tetragonal Au2BKN2 (space group I4/mmm, No. 139) by r2SCAN → density of electronic states g(E) within roughly 0.2 eV on either side of the Fermi level 0.311 states/eV per atom
In2Ga3AsN4 (space group P1), +1.6% uniaxial strain along [001] by PBE (remark: doubtful: the gap is so narrow that the bands may be inverted) → mh* (harmonic average over directions) 0.123 m₀
tetragonal Al2CoRu (space group I4/mmm, No. 139) by SCAN → density of electronic states g(E) within roughly 0.2 eV on either side of the Fermi level 0.322 states/eV per atom
β-tin(II) fluoride by PBEsol → mass density 4.965 g cm⁻³, mean NN distance 2.131 Å, a-axis lattice constant 5.053 Å, b lattice parameter 5.076 Å, c-axis length 8.174 Å, minimum distance from Sn to any other atom 2.131 Å; vs observed: a = 4.989, b = 5.139, c = 8.478 Å (diffraction, on the paper's own axes); SnF2 (monoclinic, C2/c): density 4.85 g/cm³
rhombohedral B2MgO6Zr (space group R-3, No. 148) by GLLB-SC → theoretical lowest direct band-gap energy E_dir 7.802 eV
trigonal Ga2Ge2Te5 (space group P-3m1, No. 164), +1.2% biaxial strain in the (0001) plane by rev-vdW-DF2 → mean atomic volume 27.4 A^3/atom
hexagonal ordered In0.5Ga0.5S (space group P-6m2, No. 187) by PBE+D3(BJ) → stiffness matrix element C13 12.08 GPa, stiffness matrix element C33 37.94 GPa, stiffness matrix element C44 10.44 GPa
hexagonal CaZn5 (space group P6/mmm, No. 191) by PBE+D3(BJ) → mean atomic volume 16.7 A^3/atom
hexagonal GeIn6S (space group P-6m2, No. 187), at 1.5 GPa by PBE → theoretical electronic band gap 0.00 eV
orthorhombic ordered Sc0.75Al0.25N (space group Pmmm, No. 47) by r2SCAN → maximum first-shell bond length around nitrogen 2.273 Å
rhombohedral ordered Mg0.5Zn0.5Se (space group R-3m, No. 166) by LDA (remark: doubtful: the cell is unstable against strain in DFT) → stiffness matrix element C44 36.73 GPa, isotropic Poisson ratio (VRH) 0.305, longitudinal wave speed cL in a polycrystal 4.768 km s⁻¹, transverse sound velocity vt of the polycrystalline aggregate 2.527 km s⁻¹, ΘD (elastic) 314.7 K
MoN (space group P63/mmc), +3.6% shear strain between [1-100] and [0001] by PBE → mean NN distance 2.135 Å, shortest Mo–neighbor distance in the first coordination shell 2.112 Å, maximum first-shell bond length around molybdenum 2.256 Å
rhombohedral Au2BiInSb2 (space group R3m, No. 160) by PET-OMat-S (machine-learned potential) → E_f -0.05 eV/atom
t-tellurium, +1.2% uniaxial strain along [1-100] by MACE-MPA-0+D3(BJ) (machine-learned potential) (remark: doubtful: it relaxed to a cell whose proportions differ from the given one's by over 8%) → mean atomic volume 30.9 A^3/atom; vs observed: unstrained Te (P3221): volume 33.77 Å³/atom (diffraction)
monoclinic CdMnS2 (space group Cm, No. 8), on the lattice of CdZnS2 by vdW-DF-cx → maximum site-projected spin moment 4.399 Bohr magnetons
orthorhombic FeS4Ta (space group Cmmm, No. 65), +1% biaxial strain in the (001) plane by PBE → a-axis lattice constant 7.947 Å, b lattice parameter 8.245 Å, c-axis length 3.399 Å, mass density 5.444 g cm⁻³, mean NN distance 2.327 Å, shortest S–neighbor distance in the first coordination shell 2.247 Å